Simulation summary

Crystal & Space group & System & measured & Functional & Remark & Result \\
\hline
CdPbO2 & P4mm & at 3 GPa & - & GGA-PBE & - & calculated Eg^dir 1.671 eV \\
iron(III) oxychloride & P2/c & - & - & rVV10 & - & magnetization M 0.0 μB per atom \\
cubic CsPbBr3 & Pm-3m & +3% uniaxial strain along [110] & - & HSE06+D3(BJ) & - & calculated Eg 2.0 eV \\
TaMo3S6Se2 & Imm2 & +1% uniaxial strain along [100] & - & GFN1-xTB (tight binding) & - & average DOS within approximately ±0.4 eV of the Fermi level 0.356 states/eV per atom \\
tetragonal sodium metaniobate & P4/mbm & - & NaNbO3 (Pbcm): smallest direct gap 4.45 eV (295 K, spectroscopic ellipsometry) & HSE06@PBE & - & calculated Eg^dir 4.079 eV \\
Ca2TiPtO6 & C2/m & (010)-plane biaxial strain: -0.5% & - & MACE-MPA-0+D3(BJ) (machine-learned potential) & - & atomic volume 11 Å³/atom \\
MoWO5 & Amm2 & - & - & PET-OMAD-S (machine-learned potential) & without LO-TO splitting & highest phonon wavenumber at q = 0 (without LO–TO splitting) 775 cm⁻¹ \\
C3Si & P-4m2 & - & - & GGA-PBEsol & - & E_form 0.4 eV/atom \\